We ran Stillinger-Weber (force field) on CdHgS2 (P-4m2) (at 8 GPa) and found that its volume is 22 Å³/atom.

When Bi1 F6 Tl1 (R-3m, #166) is calculated with r2SCAN, the volume is 17 Å³/atom.

When Bi3 Ca2 Cd2 K4 Sb1 (Fmm2, #42) is calculated with r2SCAN, the volume is 36 Å³/atom.

When Al1 Mo1 Nb2 W2 (C2/m, #12) is calculated with HSEsol, the volume is 16 Å³/atom.

We ran HSE06 on SrMgBr2 (R-3m) and found that its volume is 51 Å³/atom.

When Sn5S2Te3 (Cm) is calculated with LDA, the volume is 28 Å³/atom.

When MgSrCu2 (P63/mmc) is calculated with SG4, the volume is 23 Å³/atom.

When lithium orthothiophosphate (Li3PS4) (P-43m, #215) is calculated with r2SCAN, the volume is 20 Å³/atom.

In experiments on Ba2ZrO4 (I4/mmm), the volume is 17.16 Å³/atom (diffraction). When Ruddlesden-Popper Ba2ZrO4 (I4/mmm, #139) is calculated with WC, the volume is 17 Å³/atom.

We ran N12 on Al3 Ti2 W1 (P2/m, #10) and found that its volume is 16 Å³/atom.

We ran r2SCAN on Ge5 Sn1 (P3m1, #156) (at 6 GPa) and found that its volume is 23 Å³/atom.

When BaMg2Cu2 (I4/mmm) is calculated with PBEsol, the volume is 23 Å³/atom.

When Sn3Si7 (I-4m2) is calculated with HISS, the volume is 24 Å³/atom.

We ran PBEsol on ordered Sc0.75Al0.25N (R-3m, #166) (+1% (0001) biaxial strain) and found that its volume is 11 Å³/atom.

We ran r²SCAN+D3(BJ) on Sb3ScSe2S2Te2 (Cm) and found that its volume is 27 Å³/atom.

In experiments on Sb2 Se2 Te1 (R3m), the volume is 28.79 Å³/atom (diffraction). When Sb2 Se2 Te1 (Cm, #8) is calculated with r²SCAN+D4+SOC, the volume is 29 Å³/atom.

As measured, CdCN2 (R-3m) has a volume of 13.10 Å³/atom (diffraction). We ran r2SCAN on cadmium cyanamide (CdCN2) (I-4m2, #119) and found that its volume is 17 Å³/atom.

When ordered SnSe0.6Te0.4 (C2/m, #12) is calculated with PBEsol, the volume is 28 Å³/atom.

We ran r²SCAN+SOC on Cu1 V7 (Im-3m, #229) and found that its volume is 13 Å³/atom.

When Be1 Te4 Zn3 (I-42m, #121) (+2% (001) biaxial strain) is calculated with PET-OMAD-S+D3(BJ) (machine-learned potential), the volume is 26 Å³/atom.

When Fe1 Ti4 (I4/m, #87) is calculated with r2SCAN, the volume is 15 Å³/atom.

When Ag3AlGa2O6 (C2/m) is calculated with r2SCAN, the volume is 12 Å³/atom.

We ran r2SCAN on N1 Re3 (P-6m2, #187) and found that its volume is 12 Å³/atom.

When PdAl2Se4 (I-42m) is calculated with HSE06, the volume is 24 Å³/atom.